Calculated properties

With PBEsol, we obtain for trigonal selenium (remark: doubtful: it relaxed to a cell whose proportions differ from the given one's by over 8%) a Hill shear modulus of 22.50 GPa, a VRH Young's modulus of 55.39 GPa, an elastic stiffness coefficient c11 of 47.94 GPa, an elastic stiffness coefficient c12 of 12.56 GPa and an elastic stiffness coefficient c13 of 31.49 GPa. When it is measured, the shear modulus is 6.46 GPa (gray), the Young's modulus is 23.4 GPa (hexagonal, isotropic average from single-crystal elastic constants, ultrasonics), the C11 is 18.7 GPa (hexagonal, single crystal, 300 K), the C12 is 7.1 GPa (hexagonal, single crystal, 300 K) and the C13 is 26.2 GPa (hexagonal, single crystal, 300 K).
With rigid-ion Morse (force field), we obtain for cubic titanium orthosilicate in F-43m, no. 216 a Hill shear modulus of 34.41 GPa, a VRH Young's modulus of 93.37 GPa and a largest normal-mode wavenumber at the simulation cell's Brillouin-zone center of 1057 cm-1.
Calculations on rhombohedral nickel(II) oxide in R-3m, no. 166 with WC yield a Hill shear modulus of 73.66 GPa, a VRH Young's modulus of 198.5 GPa, an elastic stiffness coefficient c11 of 341.9 GPa, an elastic stiffness coefficient c12 of 169.3 GPa, an elastic stiffness coefficient c13 of 176.3 GPa and an elastic stiffness coefficient c33 of 249.8 GPa. Measurements on it find a shear modulus of 89.5 GPa (trigonal, single crystal, 300 K, Hill average from single-crystal constants, ultrasonic pulse) and a Young's modulus of 231.9 GPa (single crystal, 298 K, Voigt-Reuss-Hill average of measured pseudocubic elastic constants).
With PET-OMat-S (machine-learned potential), we obtain for W3CP2 in R32 (on the lattice of Ta3CP2) a Hill shear modulus of 107.3 GPa, a VRH Young's modulus of 266.6 GPa, an elastic stiffness coefficient c11 of 282.1 GPa, an elastic stiffness coefficient c12 of 97.99 GPa, an elastic stiffness coefficient c13 of 106.8 GPa and an elastic stiffness coefficient c33 of 376.4 GPa.
With PBEsol, we obtain for B1 indium(III) nitride a Hill shear modulus of 105.8 GPa, a VRH Young's modulus of 265.9 GPa, an elastic stiffness coefficient c11 of 292.0 GPa, an elastic stiffness coefficient c12 of 126.6 GPa, an elastic stiffness coefficient c44 of 124.9 GPa and an isotropic Poisson ratio (VRH) of 0.256.
With PBE, we obtain for cubic Sr₂TiPbO₆ in Fm-3m, no. 225 a Hill shear modulus of 67.79 GPa, a VRH Young's modulus of 174.8 GPa, an elastic stiffness coefficient c11 of 255.0 GPa, an elastic stiffness coefficient c12 of 79.52 GPa and an elastic stiffness coefficient c44 of 56.99 GPa.
With MACE-MPA-0 (machine-learned potential), we obtain for sulvanite-type copper niobium sulfide a Hill shear modulus of 24.08 GPa, a VRH Young's modulus of 60.19 GPa, an elastic stiffness coefficient c11 of 89.41 GPa, an elastic stiffness coefficient c12 of 15.41 GPa, an elastic stiffness coefficient c44 of 17.94 GPa and an isotropic Poisson ratio (VRH) of 0.250.
With PBEsol, we obtain for half-Heusler titanium cobalt antimonide a Hill shear modulus of 82.16 GPa, a VRH Young's modulus of 210.2 GPa, an elastic stiffness coefficient c11 of 288.6 GPa, an elastic stiffness coefficient c12 of 93.40 GPa and an elastic stiffness coefficient c44 of 73.22 GPa. In the lab, TiCoSb (F-43m) shows a Young's modulus of 196 GPa (half-Heusler, polycrystal, spark plasma sintered, PEM).
Calculations on hexagonal Ca₂PBr in P-6m2, no. 187 with LDA yield a Hill shear modulus of 11.78 GPa, a VRH Young's modulus of 32.16 GPa, an elastic stiffness coefficient c11 of 49.88 GPa, an elastic stiffness coefficient c12 of 45.98 GPa and an elastic stiffness coefficient c13 of 9.61 GPa.
Calculations on ST12 germanium with PBE yield a Hill shear modulus of 41.90 GPa, a VRH Young's modulus of 98.95 GPa, an elastic stiffness coefficient c11 of 136.6 GPa, an elastic stiffness coefficient c12 of 19.35 GPa and an elastic stiffness coefficient c13 of 24.24 GPa. As measured, Ge (Fd-3m) has a shear modulus of 53 GPa. As measured, Ge (diamond, Fd-3m) has a Young's modulus of 136 GPa (isotropic polycrystal average).
With PET-OMat-S (machine-learned potential), we obtain for trigonal Te in P3121 (remark: doubtful: it relaxed to a cell whose proportions differ from the given one's by over 8%) a Hill shear modulus of 11.58 GPa, a VRH Young's modulus of 29.99 GPa, an elastic stiffness coefficient c11 of 32.34 GPa, an elastic stiffness coefficient c12 of 15.32 GPa, an elastic stiffness coefficient c13 of 20.55 GPa and an elastic stiffness coefficient c33 of 49.30 GPa. Experimentally, Te (P3121) has a shear modulus of 15.7 GPa (291 K), a Young's modulus of 42 GPa (hexagonal), a C11 of 34.4 GPa (single crystal), a C12 of 9 GPa (single crystal, 293 K, ultrasonic), a C13 of 24.9 GPa (trigonal, single crystal, 298 K) and a C33 of 71 GPa (single crystal).
With PET-OMat-S (machine-learned potential), we obtain for In3Ga3As4Sb2 in P3m1 a Hill shear modulus of 24.61 GPa, a VRH Young's modulus of 62.79 GPa, an elastic stiffness coefficient c11 of 80.66 GPa, an elastic stiffness coefficient c12 of 30.02 GPa, an elastic stiffness coefficient c13 of 26.17 GPa and an elastic stiffness coefficient c33 of 94.36 GPa.
Calculations on wurtzite aluminum antimonide with PBEsol yield a Hill shear modulus of 28.55 GPa, a VRH Young's modulus of 72.83 GPa, an elastic stiffness coefficient c11 of 96.15 GPa, an elastic stiffness coefficient c12 of 37.26 GPa and an elastic stiffness coefficient c13 of 27.30 GPa. In the lab, AlSb (F-43m) shows a shear modulus of 32.5 GPa (isotropic average). In the lab, AlSb (zincblende, F-43m) shows a Young's modulus of 79.4 GPa (isotropic polycrystal average).
With PBE+D3(BJ), we obtain for cinnabar-type mercuric selenide (lattice fixed to that of HgS) a Hill shear modulus of 19.67 GPa, a VRH Young's modulus of 52.09 GPa, an elastic stiffness coefficient c11 of 71.03 GPa, an elastic stiffness coefficient c12 of 28.79 GPa and an elastic stiffness coefficient c13 of 43.33 GPa. Experiment gives unstrained HgSe (F-43m) a shear modulus of 14.8 GPa (isotropic average of measured elastic constants).
Calculations on Al6P4AsSb in Cm with SevenNet-0 (machine-learned potential) yield a Hill shear modulus of 33.48 GPa, a VRH Young's modulus of 88.09 GPa, an isotropic Poisson ratio (VRH) of 0.316, a Vickers hardness (empirical model) of 5.055 GPa, a longitudinal sound speed in the polycrystalline material of 6.456 km s⁻¹ and a polycrystalline shear wave velocity of 3.351 km s⁻¹.
Calculations on tetragonal BaSrF₄ in P4/mmm, no. 123 with PET-MAD-S 1.6 (machine-learned potential) yield a Hill shear modulus of 32.30 GPa, a VRH Young's modulus of 83.27 GPa, an elastic stiffness coefficient c11 of 106.5 GPa, an elastic stiffness coefficient c12 of 42.02 GPa, an elastic stiffness coefficient c13 of 45.40 GPa and an elastic stiffness coefficient c33 of 114.4 GPa.
Calculations on orthorhombic Fe₃Ni₅ in Pmm2, no. 25 with PET-OMat-S (machine-learned potential) yield a Hill shear modulus of 79.44 GPa and a VRH Young's modulus of 206.5 GPa.
Calculations on rhombohedral Sn₃Ge₄Se₄Te₃ in R3m, no. 160 with SevenNet-0 (machine-learned potential) yield a Hill shear modulus of 15.30 GPa, a VRH Young's modulus of 39.93 GPa, an elastic stiffness coefficient c11 of 72.15 GPa, an elastic stiffness coefficient c12 of 25.08 GPa, an elastic stiffness coefficient c13 of 23.47 GPa and an elastic stiffness coefficient c33 of 36.52 GPa.
Calculations on monoclinic W₂V₂Ge₃Si₅ in Pm, no. 6 with PET-MAD-S 1.6 (machine-learned potential) yield a Hill shear modulus of 146.6 GPa, a VRH Young's modulus of 345.1 GPa, an isotropic Poisson ratio (VRH) of 0.177, a longitudinal sound speed in the polycrystalline material of 6.648 km s⁻¹, a polycrystalline shear wave velocity of 4.166 km s⁻¹ and a θD from the mean sound velocity of 572.8 K.
With PBEsol, we obtain for trigonal Au₂BiGaO₄ in P-3m1, no. 164 a Hill shear modulus of 28.11 GPa, a VRH Young's modulus of 78.10 GPa, an elastic stiffness coefficient c11 of 122.1 GPa, an elastic stiffness coefficient c12 of 71.63 GPa and an elastic stiffness coefficient c13 of 126.1 GPa.
With MACE-MPA-0 (machine-learned potential), we obtain for orthorhombic YIn₂N₃ in Immm, no. 71 a Hill shear modulus of 88.10 GPa and a VRH Young's modulus of 221.7 GPa.
With SevenNet-0 (machine-learned potential), we obtain for monoclinic HfZrTa₂O₈ in Pm, no. 6 a Hill shear modulus of 53.55 GPa, a VRH Young's modulus of 139.5 GPa, an isotropic Poisson ratio (VRH) of 0.302, a longitudinal sound speed in the polycrystalline material of 4.565 km s⁻¹, a polycrystalline shear wave velocity of 2.431 km s⁻¹ and a θD from the mean sound velocity of 357.2 K.
Calculations on tetragonal CsNaNiF₄ in I4mm, no. 107 with SevenNet-0 (machine-learned potential) yield a Hill shear modulus of 14.53 GPa, a VRH Young's modulus of 37.33 GPa, an elastic stiffness coefficient c11 of 71.33 GPa, an elastic stiffness coefficient c12 of 21.04 GPa, an elastic stiffness coefficient c13 of 11.87 GPa and an elastic stiffness coefficient c33 of 40.18 GPa.
With r²SCAN, we obtain for hexagonal Sn₂SbI in P-6m2, no. 187 (remark: doubtful: differences from other cells or methods may come from unequal k-meshes, smearings or other settings) a Hill shear modulus of 15.40 GPa, a VRH Young's modulus of 39.94 GPa, an elastic stiffness coefficient c11 of 46.20 GPa, an elastic stiffness coefficient c12 of 20.37 GPa, an elastic stiffness coefficient c13 of 25.51 GPa and an elastic stiffness coefficient c33 of 65.85 GPa.
Calculations on TiWSi4 in F222 with PET-OMat-S (machine-learned potential) yield a Hill shear modulus of 125.4 GPa and a VRH Young's modulus of 305.0 GPa.
With SevenNet-l3i5 (machine-learned potential), we obtain for CsPbCl₂Br perovskite in P4/mmm, no. 123 a Hill shear modulus of 8.24 GPa, a VRH Young's modulus of 21.66 GPa, an elastic stiffness coefficient c11 of 44.54 GPa, an elastic stiffness coefficient c12 of 7.16 GPa, an elastic stiffness coefficient c13 of 6.98 GPa and an elastic stiffness coefficient c33 of 43.55 GPa.
Calculations on orthorhombic MgHg₂O₃ in Cmc2₁, no. 36 with MACE-MPA-0 (machine-learned potential) yield a Hill shear modulus of 21.70 GPa, a VRH Young's modulus of 60.57 GPa, an isotropic Poisson ratio (VRH) of 0.396, a longitudinal sound speed in the polycrystalline material of 3.929 km s⁻¹, a polycrystalline shear wave velocity of 1.633 km s⁻¹ and a θD from the mean sound velocity of 217.8 K.
Calculations on orthorhombic Fe₂PtPdNi₄ in Pmmm, no. 47 with EAM (force field) yield a Hill shear modulus of 54.74 GPa, a VRH Young's modulus of 147.9 GPa, an isotropic Poisson ratio (VRH) of 0.351, a longitudinal sound speed in the polycrystalline material of 4.595 km s⁻¹, a polycrystalline shear wave velocity of 2.201 km s⁻¹ and a θD from the mean sound velocity of 322.7 K.
Calculations on GdScF6 in P-3m1 with SevenNet-l3i5+D3(BJ) (machine-learned potential) yield a Hill shear modulus of 40.62 GPa, a VRH Young's modulus of 106.5 GPa, an elastic stiffness coefficient c11 of 154.0 GPa, an elastic stiffness coefficient c12 of 71.06 GPa, an elastic stiffness coefficient c13 of 25.16 GPa and an elastic stiffness coefficient c33 of 314.1 GPa.
Calculations on trigonal TiSnS₃Se in P3m1, no. 156 with PET-OMAD-S+D3(BJ) (machine-learned potential) yield a Hill shear modulus of 31.18 GPa, a VRH Young's modulus of 77.52 GPa, an elastic stiffness coefficient c11 of 132.5 GPa, an elastic stiffness coefficient c12 of 32.20 GPa, an elastic stiffness coefficient c13 of 20.17 GPa and an elastic stiffness coefficient c33 of 68.69 GPa.
Calculations on zircon-type BTaO₄ with MACE-MPA-0 (machine-learned potential) yield a Hill shear modulus of 154.2 GPa, a VRH Young's modulus of 386.7 GPa, an elastic stiffness coefficient c11 of 503.0 GPa, an elastic stiffness coefficient c12 of 25.99 GPa, an elastic stiffness coefficient c13 of 186.9 GPa and an elastic stiffness coefficient c33 of 636.8 GPa.
Calculations on trigonal In₃PAs₂ in P3m1, no. 156 with GFN1-xTB (tight binding) yield a Hill shear modulus of 16.56 GPa, a VRH Young's modulus of 45.33 GPa, an elastic stiffness coefficient c11 of 83.14 GPa, an elastic stiffness coefficient c12 of 46.41 GPa, an elastic stiffness coefficient c13 of 41.90 GPa and an elastic stiffness coefficient c33 of 90.67 GPa.